{"compound": "cubic Ta7Pd", "space_group": "No. 200", "method": "M06-SX", "atomic volume [Å^3/atom]": 18.0}
{"compound": "orthorhombic AgCu3", "space_group": "No. 59", "method": "r2SCAN", "atomic volume [Å^3/atom]": 13.0}
{"compound": "rhombohedral Sc3N", "space_group": "No. 167", "method": "PBEsol", "atomic volume [Å^3/atom]": 17.5}
{"compound": "CF-type monocalcium aluminate", "system": "-1.5% biaxial strain in the (001) plane", "method": "PET-OMat-S (machine-learned potential)", "atomic volume [Å^3/atom]": 9.5, "expt.": "unstrained CaAl2O4 (P21/c): volume 12.76 Å³/atom (diffraction)"}
{"compound": "hexagonal FeZn2Al6", "space_group": "No. 189", "system": "-0.5% biaxial strain in the (0001) plane", "method": "PET-OMat-S (machine-learned potential)", "atomic volume [Å^3/atom]": 15.1}
{"compound": "trigonal HgMg7S6Se2", "space_group": "No. 156", "method": "HSE06", "atomic volume [Å^3/atom]": 23.9}
{"compound": "monoclinic Pt5Ge", "space_group": "No. 12", "method": "PET-MAD-S 1.6 (machine-learned potential)", "atomic volume [Å^3/atom]": 15.5}
{"compound": "monoclinic C6H8N2O2", "space_group": "No. 14", "system": "+2% biaxial strain in the (010) plane", "method": "PET-OMAD-S+D3(BJ) (machine-learned potential)", "atomic volume [Å^3/atom]": 8.4, "expt.": "unstrained C6H8N2O2 (P21/c): volume 9.31 Å³/atom (293 K, diffraction)"}
{"compound": "triclinic C6H12N2O4", "space_group": "No. 2", "method": "HSE06+D3", "atomic volume [Å^3/atom]": 8.1, "expt.": "volume 8.17 Å³/atom (120 K, diffraction)"}
{"compound": "monoclinic Sn6Ge7Pb3", "space_group": "No. 6", "method": "PET-OMAD-S (machine-learned potential)", "atomic volume [Å^3/atom]": 30.4}
{"compound": "monoclinic Pd2AlPb", "space_group": "No. 14", "method": "PET-MAD-S 1.6 (machine-learned potential)", "atomic volume [Å^3/atom]": 18.4}
{"compound": "tetragonal AgCuAl2S4", "space_group": "No. 121", "system": "+1.5% biaxial strain in the (001) plane", "method": "PBEsol", "atomic volume [Å^3/atom]": 19.5}
{"compound": "tetragonal FePdAs", "space_group": "No. 129", "method": "rVV10", "atomic volume [Å^3/atom]": 14.6}
{"compound": "tetragonal Ta8In", "space_group": "No. 139", "method": "HSE06", "atomic volume [Å^3/atom]": 18.5}
{"compound": "tetragonal Fe6SnSi", "space_group": "No. 123", "system": "+2.4% uniaxial strain along [110]", "method": "MACE-MPA-0 (machine-learned potential)", "atomic volume [Å^3/atom]": 12.5}
{"compound": "monoclinic Lu2OS2", "space_group": "No. 14", "system": "at 2.5 GPa", "method": "r2SCAN", "atomic volume [Å^3/atom]": 17.8}
{"compound": "trigonal MgHg4S5", "space_group": "No. 156", "method": "r2SCAN", "atomic volume [Å^3/atom]": 25.5}
{"compound": "CsNa2As", "space_group": "R-3m", "method": "mBEEF", "atomic volume [Å^3/atom]": 34.8}
{"compound": "rhombohedral MgCd3S2Se2", "space_group": "No. 160", "system": "+1% biaxial strain in the (0001) plane", "method": "r2SCAN", "atomic volume [Å^3/atom]": 21.3}
{"compound": "hexagonal cesium vanadium trichloride", "method": "r2SCAN", "atomic volume [Å^3/atom]": 28.2, "expt.": "volume 26.79 Å³/atom (diffraction)"}
{"compound": "tetragonal tungsten oxytetrabromide", "space_group": "No. 79", "method": "LDA", "remark": "doubtful", "atomic volume [Å^3/atom]": 23.6}
{"compound": "triclinic Sb2SnTeSe4", "space_group": "No. 1", "method": "PET-OMAD-S+D3(BJ) (machine-learned potential)", "atomic volume [Å^3/atom]": 28.4}
{"compound": "Fe14AlGa", "space_group": "Cmmm", "method": "PBEsol", "atomic volume [Å^3/atom]": 11.2}
{"compound": "tetragonal Al3NiCu2", "space_group": "No. 99", "method": "PET-OMat-S (machine-learned potential)", "atomic volume [Å^3/atom]": 13.0}